Calculated properties

Compound & Symmetry & System & expt. & Functional & Result \\
\hline
CsCl-type AlRu & - & - & volume = 13.39 Å³/atom (diffraction) & DFT (r2SCAN) & volume 13.3 Å³ per atom \\
CNbZr & R3m & - & - & DFT (PBE) & volume 15.5 Å³ per atom \\
loellingite As2Fe & - & +3% uniaxial strain along [100] & unstrained As2Fe (Pnnm): volume = 15.23 Å³/atom (diffraction) & DFT (r2SCAN) & volume 15.2 Å³ per atom \\
D022 Al3Ta & - & at 3 GPa & - & DFT (PBEsol) & change in volume -2.052 % \\
alpha-quartz O2Si & P3121 & +1.2% biaxial strain in the (0001) plane & - & DFT (PBEsol) & strain normal to the (0001) plane -0.139 % \\
TaW7 & Pm-3 & - & - & DFT (PBEsol) & longitudinal speed of sound in a polycrystal 4.979 km/s; transverse speed of sound in a polycrystal 2.572 km/s; elastic Debye temperature 339.0 K \\
rocksalt SrTe & - & -2% uniaxial strain along [001] & - & PET-MAD-S 1.6+D3(BJ) (machine-learned potential) & mean lattice thermal conductivity at 300 K 11.61 W/(m K); lattice thermal conductivity across the c axis at 300 K 10.47 W/(m K); lattice thermal conductivity along the c axis at 300 K 13.88 W/(m K); mean lattice thermal conductivity at 300 K with a single isotope of each element 11.97 W/(m K) \\
ordered In0.5Al0.5N & P3m1 & - & - & revTPSS & hole mass (harmonic mean over directions) 0.318 m_e \\
CaMg2As2 & P-3m1 & +0.75% biaxial strain in the (0001) plane & - & DFT (PBEsol) & lowest optical phonon at the zone centre (negative if imaginary) 109.4 cm⁻¹; mean lattice thermal conductivity at 300 K 5.560 W/(m K); lattice thermal conductivity across the c axis at 300 K 5.843 W/(m K); lattice thermal conductivity along the c axis at 300 K 4.995 W/(m K); mean lattice thermal conductivity at 300 K with a single isotope of each element 5.625 W/(m K) \\
D022 Al3Ti & - & - & - & DFT (PBEsol) & volume 15.5 Å³ per atom \\
2H-AgAlO2 & - & at 8 GPa & AgAlO2 (β, cristobalite type) at ambient pressure: band gap = 2.95 eV & DFT (PBE) & calculated band gap 1.73 eV \\
C2Ca-I & I4/mmm & +3% uniaxial strain along [110], other dimensions held & - & DFT (r2SCAN) & mean distance to the nearest neighbour 1.695 Å; shortest distance from C to its first shell of neighbours 1.255 Å; longest distance from C to its first shell of neighbours 1.255 Å \\
Ta3TiC4 & I4/mmm & - & - & PET-OMAD-S (machine-learned potential) & formation energy -0.80 eV per atom \\
zincblende AlSb & - & - & hole mass = 0.4 m_e & WC & hole mass (harmonic mean over directions) 0.171 m_e \\
HfPtSi & F-43m & -1.2% biaxial strain in the (001) plane & - & DFT (PBEsol) & density 12.24 g/cm³; mean distance to the nearest neighbour 2.607 Å; shortest distance from Hf to its first shell of neighbours 2.607 Å; longest distance from Hf to its first shell of neighbours 2.607 Å; strain normal to the (001) plane 1.403 % \\
CCaGa & P4/nmm & - & - & DFT (r2SCAN) & density 3.842 g/cm³; mean distance to the nearest neighbour 2.125 Å; lattice constant a 3.644 Å; lattice constant c 7.930 Å; mean distance from the C site to its first shell of neighbours 1.895 Å \\